Computed values

Experimentally, TiO2 (P42/mnm) has a volume of 10.41 Å³/atom (diffraction). Calculations on titania (P6_3/mmc) with DFT-LDA yield an average volume per atom of 23.6 Å3/atom. With r²SCAN, we obtain for the (010) facet of tantalum niobium nitride (Ta2NbN3) (Amm2) (thickness t = 5.9 Å) (remark: doubtful: it includes the strain energy of another functional's geometry) a surface energy σ of 3.30 J/m2.